We ran r2SCAN on CaAl2HfO6 (Imm2) and found that its calculated bandgap energy is 4.7 eV. When GaLu3O6 (R3) is calculated with LAK, the calculated bandgap energy is 4.4 eV. We ran r²SCAN+SOC on NbW3 (Cmmm) and found that its calculated bandgap energy is 0.0 eV. When RuNbO4 (Cmmm) (at 5 GPa) is calculated with r2SCAN, the calculated bandgap energy is 0.0 eV. When antifluorite rubidium sulfide (-3% (001) biaxial strain) is calculated with PBEsol, the calculated bandgap energy is 2.0 eV. We ran PBE on SnGe (R-3m) (uniaxial strain ε = +1.5% along [11-20]) and found that its calculated bandgap energy is 0.0 eV. We ran PBEsol on MgZnSiO4 (Imma) (-1.2% uniaxial strain along [010]) and found that its calculated bandgap energy is 3.2 eV. When cubic sodium bismuthide (at p = 2 GPa) is calculated with WC, the calculated bandgap energy is 0.0 eV. As measured, Na3Bi (6-layer polytype, P63/mmc) has a band gap of 0.07 eV (film, 3 layers, 4.5 K, scanning tunnelling spectroscopy). When RhCuAl (P3m1) (at p = 9 GPa) is calculated with r2SCAN, the calculated bandgap energy is 0.0 eV. When MgZnO2 (C2/c) is calculated with PBE, the calculated bandgap energy is 2.2 eV. As measured, Mg0.5Zn0.5O (alloy) has a band gap of 4.5 eV (film, metastable solid solution). We ran r²SCAN+rVV10 on MgCdInGa3O8 (R3m) and found that its calculated bandgap energy is 2.5 eV. When c-zirconia (at p = 6 GPa) is calculated with HSE06@PBE, the calculated bandgap energy is 5.4 eV. In the lab, ZrO2 (cubic fluorite, Fm-3m) at ambient pressure shows a band gap of 5.8 eV (indirect). When CaTe (calcium telluride) (Fm-3m) (using the PbTe cell parameters) is calculated with HSE06, the calculated bandgap energy is 2.6 eV. When unstrained CaTe (Fm-3m) is measured, the optical gap is 4.1 eV. When Hg6S5Se (P-4m2) (using the Cd6S5Se cell parameters) is calculated with PBEsol, the calculated bandgap energy is 0.0 eV. When WMoSe4 (P-3m1) is calculated with PBE0, the calculated bandgap energy is 1.9 eV. When Mo0.5W0.5Se2 (monolayer, P63/mmc) is measured, the optical gap is 1.63 eV (monolayer, 12 K, photoluminescence). We ran GW (G₀W₀@PBE) on WO3 (tungsten trioxide) (P4/nmm) (uniaxial strain ε = +2% along [110]) and found that its calculated bandgap energy is 1.1 eV. As measured, unstrained WO3 (P21/c) has a band gap of 2.68 eV (bulk). When Al2NP (P3m1) (+1% (0001) biaxial strain) is calculated with HSE06, the calculated bandgap energy is 0.3 eV. When Th2N2Se (I4/mmm) is calculated with r2SCAN, the calculated bandgap energy is 2.3 eV. We ran HSE06@PBE on WMoSe3Te (P3m1) (at 1.5 GPa) and found that its calculated bandgap energy is 1.0 eV. When Hf3Si3N8 (R3) is calculated with HSE06@PBE, the calculated bandgap energy is 4.0 eV. We ran HSE06 on pyrite-type germanium dioxide and found that its calculated bandgap energy is 2.4 eV. Experiment gives GeO2 (rutile, P42/mnm) a band gap of 4.68 eV. We ran PBE on RuCo5Ni (Cm) (uniaxial strain ε = +1.2% along [010]) and found that its calculated bandgap energy is 0.0 eV. When AuNiB (Pmn21) (using the PdNiB cell parameters) is calculated with r2SCAN, the calculated bandgap energy is 0.0 eV. We ran HSE06@PBE on CdHgZn2Se4 (P3m1) (-1% (11-20) biaxial strain) and found that its calculated bandgap energy is 0.9 eV.